Compound; Space group; Method; Calculated smallest valence-to-conduction band separation at the same k-point [eV]; experiment
hexagonal YAlO3; -; r2SCAN0; 6.97; -
Tl3PS4; Pnma; HSE06+D3; 2.54; band gap 2.0 eV (from S K emission and absorption edges, error 0.2 eV, X-ray emission and absorption)
alpha-LiFePO4; -; r2SCANh; 3.06; -
Rb2CO3; P21/c; r2SCANh; 5.03; -
BaSrTi2O6; Fm-3m; optB88-vdW; 1.83; BaSrTi2O6 (alloy, Pm-3m): smallest direct gap 3.96 eV (film, optical transmittance)
Ba3ThSe7; Imm2; HSE06; 1.89; -
RbCaF3; Pm-3m; PBE0; 9.49; band gap 10.9 eV
pyrite-type RuSe2; -; HSE06; 1.64; -